Computed values

Na₄MgGe₂Se₆ (C2, monoclinic) by DFT-HSE06 => theoretical E_g^dir 3.16 eV; vs experiment: band gap 2.53 eV
SrAgSF (Ibca, orthorhombic) by DFT-HSE06 => theoretical E_g^dir 3.39 eV
Ce₂N₂Te (I4/mmm, tetragonal) by DFT-HSE06 => theoretical E_g^dir 1.50 eV
ilmenite-type TlSbO₃ (R3̄, rhombohedral) by DFT-HSE06 => theoretical E_g^dir 3.51 eV
Na₃Si₅B₃O₁₆ (P6₃, hexagonal) by DFT-PBEsol => theoretical E_g^dir 5.40 eV
CaTeO₄ (P2/c, monoclinic) by DFT-r2SCAN => theoretical E_g^dir 2.70 eV
Cs₂PdCl₄ (P4/mmm, tetragonal) by DFT-HSE06 => theoretical E_g^dir 3.36 eV
2H-MoS₂ by r2SCAN+D4 => theoretical E_g^dir 1.77 eV
NaMgIrH₆ (F4̄3m, cubic) by DFT-HSE06 => theoretical E_g^dir 5.15 eV
Ca4Bi2Se (Cc) by DFT-HSE06 => theoretical E_g^dir 1.19 eV
KMgH₂F (P4/mmm, tetragonal) by DFT-HSE06 => theoretical E_g^dir 4.92 eV
CsPdBr₃ (P2₁/c, monoclinic) by DFT-HSE06 => theoretical E_g^dir 2.51 eV
NaAlS₂ (P6₃mc, hexagonal) by DFT-HSE06 => theoretical E_g^dir 1.55 eV
K3BiO4 (P2/c) by DFT-HSE06 => theoretical E_g^dir 2.72 eV
Cs₂SnO₂ (Pnma, orthorhombic) by DFT-HSE06 => theoretical E_g^dir 2.50 eV
famatinite (Cu₃SbS₄) by DFT-HSE06 => theoretical E_g^dir 0.42 eV; vs experiment: band gap 0.9 eV (tetragonal famatinite, ceramic, 300 K, diffuse reflectance)
BaPdTeO₆ (P312, trigonal) by DFT-HSE06 => theoretical E_g^dir 3.36 eV
PbFCl-type CaHCl by DFT-r2SCAN => theoretical E_g^dir 4.25 eV
TlBiO₃ (R3c, rhombohedral) by DFT-HSE06 => theoretical E_g^dir 2.76 eV
KTaN₂ (I4̄2d, tetragonal) by r2SCAN+rVV10 => theoretical E_g^dir 3.06 eV; vs experiment: KTaN2 (Pbca): band gap 2.5 eV (powder, diffuse reflectance)
LiRhF₄ (P2₁/c, monoclinic) by DFT-HSE06 => theoretical E_g^dir 3.07 eV, ρ_calc 4.60 g cm⁻³
KTbF4 (I41/amd) by DFT-HSE06 (remark: 4f levels left out) => theoretical E_g^dir 9.33 eV
GaAlO₃ (R3c, rhombohedral) by DFT-HSE06 => theoretical E_g^dir 5.97 eV; vs experiment: GaAlO3 (alloy, R-3c): band gap 6.45 eV (film, XPS energy-loss onset)
Ca₂HgBr₆ (R3̄, rhombohedral) by rev-vdW-DF2 => theoretical E_g^dir 2.24 eV